First-principles data

SCAN run on B1 CsF finished: lattice constant a = 5.986 Å; vs expt.: a = 6.008 Å
RPBE run on half-Heusler HfCoSb in F-43m finished: lattice constant a = 6.115 Å; vs expt.: a = 6.038 Å
r2SCAN0 run on Lu5Ge3 in P63/mcm finished: lattice constant a = 8.266 Å, lattice constant c = 6.216 Å; vs expt.: a = 8.24, c = 6.17 Å (hexagonal)
r2SCAN run on CoLaGe3 in I4mm finished: lattice constant a = 4.342 Å, lattice constant c = 9.855 Å; vs expt.: a = 4.351, c = 9.872 Å (tetragonal BaNiSn3 type, 300 K, powder X-ray diffraction)
r2SCAN run on jeppeite (Ti6K2O13) finished: lattice constant a = 15.621 Å, lattice constant b = 3.785 Å, lattice constant c = 9.135 Å, cell angle β = 99.78 degrees
HSEsol run on α′-V2NaO5 finished: lattice constant a = 3.561 Å, lattice constant b = 11.136 Å, lattice constant c = 4.829 Å; vs expt.: a = 3.611, b = 11.303, c = 4.753 Å (diffraction, on the paper's own axes)
revPBE+D3 run on La10OSe14 in I41/acd finished: lattice constant a = 15.744 Å, lattice constant c = 20.836 Å; vs expt.: a = 15.92, c = 21.065 Å (293 K, diffraction)
LDA run on Mg3B2O6 in Pnnm finished: lattice constant a = 4.456 Å, lattice constant b = 5.309 Å, lattice constant c = 8.329 Å; vs expt.: a = 4.497, b = 5.398, c = 8.416 Å (diffraction, on the paper's own axes)
r2SCAN0 run on InTe-II finished: lattice constant a = 6.201 Å; vs expt.: a = 6.16 Å (diffraction)
AM05 run on perovskite CoHoO3 finished: lattice constant a = 5.434 Å, lattice constant b = 7.274 Å, lattice constant c = 5.041 Å; vs expt.: a = 5.416, b = 7.375, c = 5.144 Å (diffraction, on the paper's own axes)
revPBE+D3 run on wurtzite-stannite CdCu2GeS4 finished: lattice constant a = 7.627 Å, lattice constant b = 6.458 Å, lattice constant c = 6.258 Å; vs expt.: a = 7.705 Å (powder X-ray diffraction, on the paper's own axes)
vdW-DF3-opt2 run on FeB-type MnB in Pnma finished: lattice constant a = 5.409 Å, lattice constant b = 2.969 Å, lattice constant c = 4.091 Å; vs expt.: a = 5.539, b = 2.962, c = 4.127 Å (single crystal, 295 K, single-crystal X-ray diffraction, on the paper's own axes)
r2SCAN0 run on Heusler SnHfRu2 finished: lattice constant a = 6.364 Å
r2SCAN0 run on In2Zn3S6 in P3m1 finished: lattice constant a = 3.876 Å, lattice constant c = 18.124 Å; vs expt.: a = 3.87, c = 18.9 Å (X-ray diffraction)
revPBE+D3 run on GdB6 in Pm-3m finished: lattice constant a = 4.070 Å; vs expt.: a = 4.13 Å (CaB6 type (D21))
revPBE run on hexagonal Pd2Ge finished: lattice constant a = 6.794 Å, lattice constant c = 3.535 Å; vs expt.: a = 6.712, c = 3.408 Å (Fe2P type)